Sr2CoZnO2Se2 (Cm), F substituting for O (next to 1 Zn), 1 in 8 by r2SCAN meta-GGA => lattice constant a 6.982 angstrom, lattice parameter b 4.033 angstrom, unit-cell edge length c 11.57 angstrom, avg. dopant–NN distance 2.094 angstrom, relative change in volume per atom 0.055 %
Al1 Cu1 S1 Te1 (I212121) by r2SCAN meta-GGA => lattice constant a 5.679 angstrom, lattice parameter b 5.695 angstrom, unit-cell edge length c 11.18 angstrom
Cd2 Se1 Te1 (Cm), Zn replacing Cd (site 3 of 4), substitution level 1/16 by r2SCAN meta-GGA => lattice constant a 16.52 angstrom, lattice parameter b 4.469 angstrom, unit-cell edge length c 7.720 angstrom, mean dopant–neighbour distance over the 4 closest atoms 2.597 angstrom, relative change in volume per atom -1.315 %
Cd1 Cu2 O4 (I41/a), Se replacing O, 6.25% Se-doped by HSE06 hybrid DFT => lattice constant a 5.824 angstrom, unit-cell edge length c 9.393 angstrom, mean dopant–neighbour distance over the 2 closest atoms 2.219 angstrom, relative change in volume per atom 6.279 %
SnGe2Si5 (Pmm2) by r2SCAN meta-GGA => lattice constant a 3.979 angstrom, lattice parameter b 3.982 angstrom, unit-cell edge length c 11.30 angstrom
Cd3 Hg1 Se4 (Pm), P replacing Se (site 3 of 4), 12.5% P-doped by r2SCAN meta-GGA => lattice constant a 7.081 angstrom, lattice parameter b 4.300 angstrom, unit-cell edge length c 7.475 angstrom, mean dopant–neighbour distance over the 4 closest atoms 2.493 angstrom, relative change in volume per atom -2.030 %
Cs1 Li1 Pb1 Se2, (001) slab, ~10 Å thick, indexed on the ordered crystal's axes by GGA-PBEsol => lattice constant a 4.496 angstrom, lattice parameter b 15.30 angstrom, mean nearest-neighbor separation 2.803 angstrom, thickness between the outermost atoms 6.210 angstrom
MgZn5O6 (P-4m2), Al substituting for Zn (site 1 of 3), 1 in 20 by r2SCAN meta-GGA => lattice constant a 3.229 angstrom, unit-cell edge length c 13.58 angstrom, mean dopant–neighbour distance over the 4 closest atoms 1.796 angstrom, relative change in volume per atom 0.013 %
Ce2 In1 (P63/mmc) by GGA-PBEsol => lattice constant a 5.373 angstrom, unit-cell edge length c 6.557 angstrom, ρ 8.004 g/cm^3, mean nearest-neighbor separation 3.161 angstrom, smallest interatomic separation 3.102 angstrom; vs observed: a = 5.562, c = 6.911 Å (powder)
A15 Ti3Ir (Pm-3n), Al substituting for Ti, 1 in 24 by r2SCAN meta-GGA => lattice constant a 4.991 angstrom, mean dopant–neighbour distance over the 14 closest atoms 2.887 angstrom, relative change in volume per atom -0.338 %
Ag3 La4 Sn1 (I4/mmm), In replacing Sn, substitution level 1/4 by r2SCAN meta-GGA => lattice constant a 5.447 angstrom, unit-cell edge length c 15.51 angstrom, mean dopant–neighbour distance over the 8 closest atoms 3.379 angstrom, relative change in volume per atom 0.056 %
Ta3Al2C (P4132), B substituting for C, 1 in 4 by r2SCAN meta-GGA => lattice constant a 7.085 angstrom, mean dopant–neighbour distance over the 6 closest atoms 2.252 angstrom, relative change in volume per atom 0.938 %